With DFT (PBE), we obtain for trigonal WHfSi (space group No. 156) a volume per atom of 17.9 Å^3/atom.

Calculations on cubic boron phosphide (ε_[111] = -1%, uniaxial) with DFT-LDA yield a volume per atom of 11.2 Å^3/atom. When unstrained BP (F-43m) is measured, the volume is 11.77 Å³/atom (diffraction).

With DFT (PBE), we obtain for B32 ZnLi a volume per atom of 14.2 Å^3/atom. When ZnLi (Fd-3m) is measured, the volume is 15.14 Å³/atom (diffraction).

Calculations on IrO2 (space group P42/mnm) (at 3 GPa) with DFT-LDA yield a volume per atom of 10.2 Å^3/atom. Measurements on IrO2 (P42/mnm) at ambient pressure find a volume of 10.68 Å³/atom (diffraction).

With PET-OMat-S (machine-learned potential), we obtain for rutile magnesium fluoride a volume per atom of 11.4 Å^3/atom. Experiment gives it a volume of 10.73 Å³/atom (diffraction).

Calculations on fcc iridium (space group No. 225) (pressure: 7.5 GPa) with GFN1-xTB (tight binding) yield a volume per atom of 14.7 Å^3/atom. Experiment gives Ir (Fm-3m) at ambient pressure a volume of 14.15 Å³/atom (diffraction).

With DFT (r2SCAN), we obtain for zinc-blende CdSe (space group F-43m) (at 3 GPa) a volume per atom of 27.3 Å^3/atom. When CdSe (P63mc) at ambient pressure is measured, the volume is 28.05 Å³/atom (diffraction).

With DFT (PBEsol), we obtain for antifluorite lithia (biaxial ε∥ = +1%, (001) plane) a volume per atom of 8.2 Å^3/atom. As measured, unstrained Li2O (Fm-3m) has a volume of 8.19 Å³/atom (diffraction).